Task: estimate the PBE+D3(BJ) result for hexagonal Ga3NSe3 (space group P-62m) (pressurized to 3 GPa).
Answer: calculated E_g (direct) 0.538 eV

Q: What does HSE06@PBE give for monoclinic tantala (Ta2O5) (space group C2/m) (C2 before optimization)?
A: The calculated E_g (direct) is 3.943 eV.
Measurements on Ta2O5 (Amm2) find a band gap of 4.0 eV (powder, diffuse reflectance).

Q: What does HSE06@PBE give for HfSi3O8 (space group Cmmm)?
A: The calculated E_g (direct) is 5.380 eV.

Q: What does revPBE give for rhombohedral ScAuF4 (space group R-3m)?
A: The calculated E_g (direct) is 0.906 eV.

Task: estimate the LDA result for monoclinic ZrHfS4 (space group P2/m) (+4.5% shear, axes [010] and [100]).
Answer: calculated E_g (direct) 0.778 eV

Q: What does GW (G₀W₀@PBE) give for zincblende aluminum antimonide (biaxially strained by +3% in the (111) plane)?
A: The calculated E_g (direct) is 1.558 eV.
In the lab, unstrained AlSb (F-43m) shows a smallest direct gap of 2.22 eV (300 K).

Q: What does r2SCAN+D4 give for monoclinic AuSO3 (space group P21/m)?
A: The calculated E_g (direct) is 0.560 eV.

Task: estimate the HSE06@PBE result for tetragonal Au2IBr (space group I41md).
Answer: calculated E_g (direct) 2.542 eV